We ran PBE on Ga2SiTe in P3m1 and found that its computed band gap is 0.0 eV.
When HfTiS2Se2 in Cm is calculated with LDA (remark: doubtful: it includes the strain energy of another functional's geometry), the formation energy is -1.5 eV/atom.
When a (010) slab of pyrite PdSe2 (film 9.4 angstroms in thickness) is calculated with PBE, the work function is 4.7 eV. Experimentally, PdSe2 (puckered pentagonal layered, Pbca) has a work function of 4.88 eV (film, 20 layers, Kelvin probe force microscopy).
We ran r²SCAN on a Re atom occupying a W lattice site (Re_W) (site 3 of 4) in W2S3Se in Pmm2 (1 out of 8) and found that its computed max. energy gap near E_F is 0.605 eV and its computed HOMO-LUMO energy gap ΔE_HL is 0.000 eV.
We ran PBE on a neutral vacant Cu site (Va_Cu) in CuBS2 in I-42d (supercell size: 32 atoms) (remark: doubtful) and found that its computed max. energy gap near E_F is 2.020 eV. Experiment gives CuBS2 (I-42d) an optical gap of 3.61 eV (at an unstated temperature, by diffuse reflectance, on a powder).
We ran PBE on a neutral Cr antisite on the Nb site (Cr_Nb) in niobium tungsten chromium phosphide (NbW2CrP2) in P4mm (supercell size: 24 atoms) and found that its D(E) averaged from about 0.4 eV below to about 0.4 eV above E_F is 0.614 states/eV per atom.
We ran r²SCAN on Bi substituting for Te (next to 2 Mo and 1 W) in a sheet of WMoTe4 (1 in 24) and found that its work function is 4.9 eV.
When a (111) slab of bcc In (film 8.8 angstroms in thickness) is calculated with LDA, the computed band gap is 0.0 eV. Experimentally, bulk In (I4/mmm) has a band gap of 0 eV (a metal, no gap).
We ran MACE-MPA-0+D3(BJ) (machine-learned potential) on indium aluminum gallium nitride (In2Al3Ga5N10) in Pm and found that its cell volume per atom is 10 Å³/atom.
When tungsten hafnium sulfide (WHfS4) in Imma is calculated with PBEsol, the cell volume per atom is 19 Å³/atom.
We ran PBE on a neutral Si antisite on the Co site (Si_Co) (site 2 of 2) in titanium vanadium cobalt silicide (TiVCo2Si2) in Pmn2_1 (24-atom supercell, elemental reference states) and found that its defect formation enthalpy ΔH_f is 0.8 eV.
We ran PBE+D3(BJ) on ZrTe2 in P-3m1 and found that its D(E) averaged from about 0.2 eV below to about 0.2 eV above E_F is 0.337 states/eV per atom and its average v_F is 5.362 10⁵ m/s.
When HfTaAlC in P-3m1 is calculated with r²SCAN, the D(E) averaged from about 0.4 eV below to about 0.4 eV above E_F is 0.303 states/eV per atom.
When a (010) slab of In3Ga3Sb2As4 in Cm (film 19.2 angstroms in thickness) is calculated with r²SCAN, the average nearest-neighbor distance is 2.542 Å, the film thickness (nucleus to nucleus) is 17.94 Å and the shortest interatomic distance is 2.446 Å.
We ran HSE06@PBE on a 2D sheet of MoSSe in P6_3mc (2-layer slab) and found that its computed minimum direct band gap is 1.683 eV.
When a (001) slab of stishovite (SiO2) in P4_2/mnm (film 4.0 angstroms in thickness) is calculated with PBE, the surface formation energy is 2.8 J/m². Measurements on SiO2 (phase not stated) find a mean surface energy of 0.307 J/m² (silica).
We ran LDA on Sn3C5 in P-43m and found that its cell volume per atom is 12 Å³/atom.
We ran PBE on intermetallic TiNbRu2 in Fm-3m and found that its D(E) averaged from about 0.4 eV below to about 0.4 eV above E_F is 0.870 states/eV per atom.
We ran PBE on the (111) surface of fluorite-type CoSi2 in Fm-3m (18.4 Å film) and found that its D(E) averaged from about 0.2 eV below to about 0.2 eV above E_F is 0.475 states/eV per atom.
When a neutral vacant Ge site (Va_Ge) (site 1 of 2) in a sheet of GeAsSe (supercell size: 24 atoms) is calculated with PBE, the ionization potential (IP) is 5.0 eV.
We ran PBEsol on the (100) surface of MnVO4 in Cmmm (9.4 Å film) and found that its surface formation energy is 0.9 J/m².
We ran PBE on a Be atom occupying a B lattice site (Be_B) in BP in I-4m2 (+1.5% biaxial strain in the (001) plane, 1/16 doping) and found that its computed max. energy gap near E_F is 0.989 eV and its computed HOMO-LUMO energy gap ΔE_HL is 0.000 eV. Experiment gives undoped BP (zinc blende, F-43m) a band gap of 2.0 eV.
When a neutral vacant Mg site (Va_Mg) (site 3 of 3) in Mg4SnSi3N8 in P-4 (supercell size: 32 atoms) is calculated with PBEsol, the mean radial displacement of the defect's first coordination shell (positive outward) is 0.125 Å and the maximum host-atom displacement is 0.125 Å.
When AlGaP2 in P-4m2 is calculated with SevenNet-l3i5 (machine-learned potential), the energy relative to the composition-weighted average of AlP and GaP in their F-43m forms is -3.457 meV atom⁻¹.